Simulation summary

Compound & Symmetry & System & Theory & Result & experiment \\
\hline
MnNb2O6 & C2/m & - & r2SCAN+rVV10 & electron effective mass 1.35 m_e & - \\
Cu3In2 & P-3m1 & - & DFT-PBEsol & cell volume per atom 16.3 Å³/atom & - \\
Sr2Fe2OS2H2 & I4/mmm & on the lattice of Sr2Fe2OS2F2 & DFT-HSE06 & maximum spin magnetic moment on a single atom 3.498 μB & - \\
tetragonal Co₂FeGa intermetallic & P4/mmm, No. 123 & - & HISS & cell volume per atom 12.3 Å³/atom & Co2FeGa (Fm-3m): volume 11.80 Å³/atom (diffraction) \\